- Cs2Pd2PtSe4 [Fmmm]: r²SCAN volume 30 Å³ per atom
- ordered In0.5Ga0.5P0.5As0.5 [P1], neutral Ga interstitial (Ga_i), 24-atom host supercell, chemical potentials taken from the elemental phases: PBE (remark: doubtful: it includes the strain energy of another functional's geometry) formation energy 2.5 eV
- ordered Zr0.5Ti0.5Te2, freestanding sheet: PBE lattice constant a 3.884 Å, lattice constant b 6.746 Å, mean distance to the nearest neighbour 2.822 Å, height between the outermost atoms 3.576 Å, mean distance from Te to its 3 nearest neighbours 2.852 Å
- ordered In0.5Al0.25Ga0.25P [Cm]: GW (G0W0 from PBEsol) calculated band gap 1.8 eV [expt.: In0.5Al0.25Ga0.25P (alloy, F-43m): band gap = 2.25 eV (disordered alloy, at direct-indirect crossover composition)]
- rock-salt ZnO [Fm-3m], (110) surface plane, t_film = 9.1 Å: HSE06 calculated smallest direct gap 1.565 eV [expt.: bulk ZnO (P63mc): band gap = 3.4 eV (298 K)]
- In2GeSiO7 [Cm], neutral Cu in an interstitial position (Cu_i), 33-site supercell: PBE largest shift of a host atom 0.768 Å
- cubic perovskite KMgH3, neutral vacant H site (VH), 40-atom host supercell, chemical potentials taken from the elemental phases: PBE+D3 (remark: doubtful) formation energy 1.8 eV
- ZnSiP2 [R3m], (11-20) surface, 5.7 Å film: PBE work function 5.5 eV
- Pd [Fm-3m], (111) surface plane, t_film = 13.7 Å: PBEsol work function 5.4 eV [expt.: work function = 5.55 eV ((111) face)]
- TaSe2, freestanding sheet: PBE (remark: doubtful) density of states within about 0.4 eV of the Fermi level 0.646 states/eV per atom
- SnSi2 [P3m1], (11-20) surface plane, H-terminated 8.2 Å slab: PBE electron affinity 3.4 eV
- ordered SnSe0.5Te0.5 [C2/m], freestanding sheet, layer count 2: HSE06@PBE electron affinity 3.4 eV
- Cu2HfP2 [P-3m1], O substituting for P (OP), 1 of 12 replaced: MACE-MPA-0 (machine-learned potential) substitution energy -1.5 eV
- ordered Mg0.4Hg0.2Zn0.4Te [R3m]: PET-OMat-S (machine-learned potential) bulk modulus 36 GPa
- BaPbTi2O6 [I4mm], F substituting for O (FO) (next to 1 Ti), 1 of 18 replaced: PBE (remark: doubtful) net spin moment of the cell 0.111 μB, largest spin moment on one atom 0.044 μB
- Ti2AgCu [P4mm], (110) surface, 8.9 Å film: PBE (remark: doubtful: it includes the strain energy of another functional's geometry) surface energy 1.7 J/m²